First-principles data

[PET-OMat-S+D3(BJ) (machine-learned potential)] trigonal LaF3 in P-3m1, 12 GPa: cell volume per atom = 15 Å³/atom; vs lab value: LaF3 (P-3c1) at ambient pressure: volume 13.69 Å³/atom (diffraction)
[DFT-PBE] B2 NiAl: cell volume per atom = 12 Å³/atom; vs lab value: volume 11.96 Å³/atom (diffraction)
[PET-OMAD-S+D3(BJ) (machine-learned potential)] orthorhombic AlB3N4 in Pmm2: cell volume per atom = 10 Å³/atom
[DFT-PBE] monoclinic Ti2PtPdSi4 in Pm, 10 GPa: cell volume per atom = 14 Å³/atom